compound  space group  system  theory  remark  theoretical bandgap [eV]  measured
ordered Ge0.5Si0.5O2  C2, no. 5  -  PBE+D3  -  4.31  -
ordered Sn0.75Ge0.25O2  Immm, no. 71  -  HSE06@PBE  -  2.33  -
Ru3Rh2Al5  P4/mmm  +2% biaxial strain in the (100) plane  DFT (PBEsol)  -  0.00  -
BiVO4  Cmmm, no. 65  -  DFT (PBE)  doubtful: the gap is so narrow that the bands may be crossed or inverted  0.05  -
InGaAlN3  P3m1  -  DFT (PBEsol)  -  0.81  -
BaCaTi2O6  P4mm, no. 99  lattice parameters set to BaSrTi2O6 values  DFT (PBEsol)  -  1.70  -
rock-salt CsH  Fm-3m, no. 225  -  rev-vdW-DF2  -  2.20  band gap = 4.4 eV (at zero pressure)
LiMg14SbO16  P4/mmm, no. 123  (110) plane strained biaxially by -1.5%  DFT (PBEsol)  -  1.50  -
Li4GeO4  P-1, no. 2  -  PBE0@PBE  -  6.56  -
ordered Hf0.5Ti0.5O2  P2/c, no. 13  -  hybrid DFT (HSE06)  -  4.78  Hf0.5Ti0.5O2 (orthorhombic, Pbcn): optical gap = 3.42 eV (film, as deposited, indirect allowed transition, XPS Hf:Ti 0.48:0.52, optical absorption)
anatase TiO2  I41/amd  -  DFT (LDA)  -  2.04  band gap = 3.2 eV (anatase)
rutile HfO2  P42/mnm  -2% biaxial strain in the (001) plane  DFT (PBE)  -  4.05  unstrained HfO2 (phase not stated): band gap = 6.0 eV
Ag2Al2SeS3  C2, no. 5  (001) plane strained biaxially by -1.5%  HSE06@PBE  -  2.92  -
Hg2Zn2S3Se  P3m1, no. 156  -  HSE06+D3(BJ)  -  0.79  -
W2O3S3  Cmm2  at 4 GPa  r2SCAN+rVV10  -  0.00  -
YNbO2Se2  P-4m2, no. 115  lattice parameters set to YNbO2S2 values  hybrid DFT (HSE06)  -  0.60  -
Nb2Se5  I4/mmm  at 1 GPa  GFN1-xTB (tight binding)  doubtful: it relaxed to a cell whose proportions differ from the given one's by over 8%  0.00  -
In2Al3Bi5  R3m  -  HSE03  -  0.00  -
Ta2WGe6  C222, no. 21  under uniaxial strain of -4.5% in the [100] direction, other dimensions fixed  DFT (LDA)  -  0.00  -
IrCu2Al3  Cmmm  -  DFT (PBEsol)  -  0.00  -
ordered MgS0.5Se0.5  P3m1, no. 156  -  HSE03  -  3.67  -
SnPtSe4  P2/m  +1% biaxial strain in the (100) plane  DFT (LDA)  doubtful: the gap is so narrow that the bands may be crossed or inverted  0.10  -
TaWN2  Pmm2, no. 25  (010) plane strained biaxially by +3%  DFT (PBE)  -  0.00  -
ordered In0.25Al0.75N  P3m1, no. 156  (0001) plane strained biaxially by -1%  GW (G₀W₀@PBE)  -  2.51  -